## alpha-Zr (P63/mmc)
PBE results
remark: without LO-TO splitting
highest zone-center phonon frequency: 149 cm-1

## hexagonal AlP2 (P6/mmm)
AM05 results
volume: 14.8 Å³/atom

## cubic HfCu2In (Fm-3m)
LDA results
calculated band gap: 0.00 eV

## AlB2-type zirconium diboride
PBEsol results
volume: 10.1 Å³/atom
measured: volume 10.18 Å³/atom (diffraction)

## cubic barium fluoride (Fm-3m)
HSE06 results
calculated smallest direct gap: 8.959 eV
measured: smallest direct gap 11.0 eV (far-UV reflectance)

## zinc blende ZnSe, under biaxial strain of +2% in the (001) plane
AM05 results
volume: 23.5 Å³/atom
measured: unstrained ZnSe (F-43m): volume 22.55 Å³/atom (diffraction)

## trigonal TiNbSi (P3m1)
PET-MAD-S 1.6 (machine-learned potential) results
formation energy: -0.12 eV/atom

## cubic TiTaCu2 (Fm-3m)
EAM (force field) results
lowest optical phonon at the zone centre (negative if imaginary): 171.3 cm⁻¹

## trigonal MgHgZnTe3 (P3m1)
PET-OMAD-S (machine-learned potential) results
elastic constant C44: 10.84 GPa
Poisson's ratio (Hill average): 0.354
longitudinal speed of sound in a polycrystal: 3.134 km/s
transverse speed of sound in a polycrystal: 1.492 km/s
elastic Debye temperature: 157.5 K

## trigonal ordered Cd0.5Zn0.5S (P3m1)
PBEsol results
elastic constant C33: 127.1 GPa
elastic constant C44: 19.83 GPa
Poisson's ratio (Hill average): 0.345
longitudinal speed of sound in a polycrystal: 4.631 km/s
transverse speed of sound in a polycrystal: 2.250 km/s
elastic Debye temperature: 268.9 K

## hexagonal diamond silicon, P = 4 GPa
PBEsol results
bulk modulus: 110 GPa
measured: Si (Fd-3m) at ambient pressure: bulk modulus 97.9 GPa (diamond anvil XRD)

## 3C-SiC (F-43m), +1% biaxial strain in the (110) plane
SevenNet-l3i5 (machine-learned potential) results
volume: 10.7 Å³/atom
measured: unstrained SiC (F-43m): volume 10.35 Å³/atom (diffraction)

## LaCu2Si2 (I4/mmm)
PW91 results
volume: 17.3 Å³/atom

## wurtzite indium nitride (P6_3mc), under biaxial strain of +2.4% in the (0001) plane
PBEsol results
elastic constant C44: 52.28 GPa
energy relative to the unstrained cell: 12.75 meV/atom
mean in-plane stress, positive in tension: 5.582 GPa
Poisson's ratio (Hill average): 0.300
longitudinal speed of sound in a polycrystal: 5.303 km/s
transverse speed of sound in a polycrystal: 2.834 km/s
measured: InN (P63mc): C44 55 GPa (film, grazing-incidence inelastic x-ray scattering)

## rock-salt ZnO (Fm-3m)
WC results
volume: 9.7 Å³/atom
measured: ZnO (P63mc): volume 11.90 Å³/atom (298 K, diffraction)

## β-HGaO2
PBEsol on HSE06 bands + spin-orbit coupling results
electron mobility at 300 K (mean over directions): 180.6 cm²/(V s)

## rhombohedral InAlO3 (R3m), under biaxial strain of -1% in the (0001) plane
PBEsol results
energy relative to the unstrained cell: 2.708 meV/atom
mean in-plane stress, positive in tension: -3.710 GPa

## tetragonal MgCd2Se3 (I-4m2)
LDA results
volume: 26.9 Å³/atom

## rock salt lead selenide, uniaxial strain ε = +1.5% along [001]
PBEsol results
lowest optical phonon at the zone centre (negative if imaginary): 28.61 cm⁻¹
mean lattice thermal conductivity at 300 K: 1.477 W/(m K)
lattice thermal conductivity across the c axis at 300 K: 1.486 W/(m K)
lattice thermal conductivity along the c axis at 300 K: 1.459 W/(m K)
mean lattice thermal conductivity at 300 K with a single isotope of each element: 1.483 W/(m K)
measured: unstrained PbSe (Fm-3m): thermal conductivity 0.017 W/(cm K) (298 K, lattice part), thermal conductivity 1.7 W/(m K) (lattice part, approximate)

## tetragonal GaB2N2P (I-4m2)
PBEsol results
lattice constant a: 2.975 Å
lattice constant c: 12.94 Å
density: 4.359 g/cm³
mean distance to the nearest neighbour: 1.772 Å
shortest distance from P to its first shell of neighbours: 1.907 Å
longest distance from P to its first shell of neighbours: 1.907 Å

## defect chalcopyrite CdGa2Te4 (I-4)
PET-OMAD-S (machine-learned potential) results
elastic constant C44: 26.07 GPa
Poisson's ratio (Hill average): 0.248
longitudinal speed of sound in a polycrystal: 3.024 km/s
transverse speed of sound in a polycrystal: 1.751 km/s
elastic Debye temperature: 183.6 K

## antifluorite sodium selenide, uniaxial strain ε = -1.5% along [001]
rSCAN results
energy relative to the unstrained cell: 0.730 meV/atom
uniaxial stress, positive in tension: -0.555 GPa

## HfTi2N3 (I4/mmm)
r2SCAN results
density of states within about 0.2 eV of the Fermi level: 0.358 states/eV per atom
shear modulus (Hill average): 180.4 GPa
Young's modulus (Hill average): 444.9 GPa
elastic constant C11: 539.8 GPa
elastic constant C12: 201.5 GPa
elastic constant C13: 120.9 GPa

## cubic ScPd3 (Pm-3m), lattice parameters set to YPd3 values
LDA results
elastic constant C44: 71.87 GPa
Poisson's ratio (Hill average): 0.300
longitudinal speed of sound in a polycrystal: 4.539 km/s
transverse speed of sound in a polycrystal: 2.428 km/s
elastic Debye temperature: 319.2 K